| compound | symmetry | case | functional | remark | result | expt. |
|---|---|---|---|---|---|---|
| Sr3ZrTi2O9 | P-3m1 | - | rigid-ion Morse (force field) | - | frequency of the lowest Γ-point optical mode (negative values denote imaginary frequencies) 109.1 cm⁻¹ | - |
| AlBN2 | P3m1 | - | DFT (PBEsol) | - | frequency of the lowest Γ-point optical mode (negative values denote imaginary frequencies) 301.7 cm⁻¹; ε∞ (isotropic average) 4.936; long-wavelength refractive index n∞ averaged over polarisation directions 2.222; double refraction (ne − no) 0.003 | - |
| Cd5Zn2Te7 | R3m | - | MACE-MPA-0 (machine-learned potential) | - | frequency of the lowest Γ-point optical mode (negative values denote imaginary frequencies) 16.01 cm⁻¹ | - |
| RuCuAl2 | P4/mmm | - | PET-OMat-S (machine-learned potential) | - | frequency of the lowest Γ-point optical mode (negative values denote imaginary frequencies) 141.0 cm⁻¹ | - |
| ordered In0.5Sc0.5N | P-3m1 | - | DFT-LDA | - | frequency of the lowest Γ-point optical mode (negative values denote imaginary frequencies) 114.7 cm⁻¹ | - |
| C22H14N2 | P21/c | at 1 GPa | r2SCAN+D3(BJ) | - | frequency of the lowest Γ-point optical mode (negative values denote imaginary frequencies) 45.49 cm⁻¹ | - |
| Mn2Fe2Co3 | R3m | - | SevenNet-0 (machine-learned potential) | - | frequency of the lowest Γ-point optical mode (negative values denote imaginary frequencies) 43.83 cm⁻¹ | - |
| LaWO4 | Cmmm | - | MACE-MPA-0 (machine-learned potential) | - | frequency of the lowest Γ-point optical mode (negative values denote imaginary frequencies) 36.91 cm⁻¹ | - |
| Pb3Cd3S2Se4 | P-3m1 | - | PET-OMat-S (machine-learned potential) | - | frequency of the lowest Γ-point optical mode (negative values denote imaginary frequencies) -32.61 cm⁻¹ | - |
| TaNb2VN4 | Pmm2 | +3% biaxial strain in the (001) plane, other dimensions held | PET-OMAD-S+D3(BJ) (machine-learned potential) | - | frequency of the lowest Γ-point optical mode (negative values denote imaginary frequencies) 160.4 cm⁻¹ | - |
| Ta6V2Au | Immm | - | PET-OMAD-S (machine-learned potential) | - | frequency of the lowest Γ-point optical mode (negative values denote imaginary frequencies) 41.98 cm⁻¹ | - |
| C14Cl8S2 | P21/c | - | SevenNet-l3i5+D3(BJ) (machine-learned potential) | - | frequency of the lowest Γ-point optical mode (negative values denote imaginary frequencies) 20.01 cm⁻¹ | - |
| Gd2Pd6In | P-3m1 | - | r2SCAN meta-GGA | - | frequency of the lowest Γ-point optical mode (negative values denote imaginary frequencies) 59.78 cm⁻¹ | - |
| Y2Co2CIn2 | C2/m | - | PET-OMat-S (machine-learned potential) | - | frequency of the lowest Γ-point optical mode (negative values denote imaginary frequencies) 72.46 cm⁻¹ | - |
| Fe7GaAl4 | P-3m1 | - | MACE-MPA-0 (machine-learned potential) | - | frequency of the lowest Γ-point optical mode (negative values denote imaginary frequencies) 96.31 cm⁻¹ | - |
| GaBN2 | R3m | - | DFT (PBEsol) | - | frequency of the lowest Γ-point optical mode (negative values denote imaginary frequencies) 260.0 cm⁻¹; ε∞ (isotropic average) 5.444; long-wavelength refractive index n∞ averaged over polarisation directions 2.333; double refraction (ne − no) 0.052 | - |
| Ti3Co5Al2 | P4/mmm | - | DFT (PBEsol) | - | frequency of the lowest Γ-point optical mode (negative values denote imaginary frequencies) 85.78 cm⁻¹ | - |
| C5H4N2O3S2 | P-1 | at 0.5 GPa | rVV10 | - | frequency of the lowest Γ-point optical mode (negative values denote imaginary frequencies) 65.99 cm⁻¹ | - |
| Y3O4Br | P4/mmm | - | BLYP | - | frequency of the lowest Γ-point optical mode (negative values denote imaginary frequencies) -51.85 cm⁻¹ | - |
| AgCo3Al4 | P4/mmm | - | PET-OMat-S (machine-learned potential) | - | frequency of the lowest Γ-point optical mode (negative values denote imaginary frequencies) 65.55 cm⁻¹ | - |
| α-UH2O4 | - | +3% biaxial strain in the (100) plane, other dimensions held | DFT (PBEsol) | - | frequency of the lowest Γ-point optical mode (negative values denote imaginary frequencies) 52.70 cm⁻¹; ε∞ (isotropic average) 4.116; long-wavelength refractive index n∞ averaged over polarisation directions 2.029 | unstrained UH2O4 (β, Pbca): refractive index 1.745 (at 589 nm, middle principal value) |
| Nb7Mo | I4/mmm | - | HSEsol | - | frequency of the lowest Γ-point optical mode (negative values denote imaginary frequencies) 98.78 cm⁻¹ | - |
| wurtzite copper hydride | - | - | optB88-vdW | - | frequency of the lowest Γ-point optical mode (negative values denote imaginary frequencies) 98.57 cm⁻¹ | - |
| FePt2Pd | Pmmm | - | HSE06 hybrid DFT | - | frequency of the lowest Γ-point optical mode (negative values denote imaginary frequencies) 80.61 cm⁻¹ | - |
| LaTiAl2O6 | P-3m1 | - | MACE-MPA-0 (machine-learned potential) | - | frequency of the lowest Γ-point optical mode (negative values denote imaginary frequencies) 91.16 cm⁻¹ | - |
| Au2Mo2O7 | P-1 | - | DFT (PBEsol) | - | frequency of the lowest Γ-point optical mode (negative values denote imaginary frequencies) 42.25 cm⁻¹ | - |
| Mo4Co2NiPt | Pmm2 | - | DFT (PBEsol) | - | frequency of the lowest Γ-point optical mode (negative values denote imaginary frequencies) 44.99 cm⁻¹ | - |
| CaScAu | P-62m | - | PET-OMat-S (machine-learned potential) | doubtful: it relaxed to a cell whose proportions differ from the given one's by over 8% | frequency of the lowest Γ-point optical mode (negative values denote imaginary frequencies) -48.15 cm⁻¹ | - |
| C2H4P4 | Cc | at 1.5 GPa | rVV10 | - | frequency of the lowest Γ-point optical mode (negative values denote imaginary frequencies) 20.22 cm⁻¹ | - |
| Pd6AuCu2Sn3 | Pmmm | -2.25% biaxial strain in the (010) plane | SevenNet-0 (machine-learned potential) | - | frequency of the lowest Γ-point optical mode (negative values denote imaginary frequencies) 22.97 cm⁻¹ | - |
| Mg3Y3RhAgAu | P-6 | - | PET-MAD-S 1.6 (machine-learned potential) | - | frequency of the lowest Γ-point optical mode (negative values denote imaginary frequencies) 69.77 cm⁻¹ | - |
| alpha-cristobalite silica | - | - | DFT (PBEsol) | - | frequency of the lowest Γ-point optical mode (negative values denote imaginary frequencies) 45.18 cm⁻¹; ε∞ (isotropic average) 2.254; long-wavelength refractive index n∞ averaged over polarisation directions 1.501; double refraction (ne − no) -0.004 | electronic permittivity 2.2 (along c), refractive index 1.484 (low-cristobalite, at 589 nm, 298 K, synthetic, mean index, white light, immersion), size of the birefringence 0.003 (α-cristobalite, single crystal, average value for the natural mineral) |